Computed values

crystal	space group	theory	average volume per atom [A^3/atom]	measured
MoTi2GeC2	No. 194	DFT-r2SCAN	12.3	-
AcGa2	P6/mmm	DFT-PBEsol	25.1	-
AgAlTe2	I-42d	DFT-r2SCAN	30.7	volume = 29.31 Å³/atom (diffraction)
Pd-Ga compound PdGa5	No. 140	DFT-PBEsol	16.9	volume = 17.33 Å³/atom (diffraction)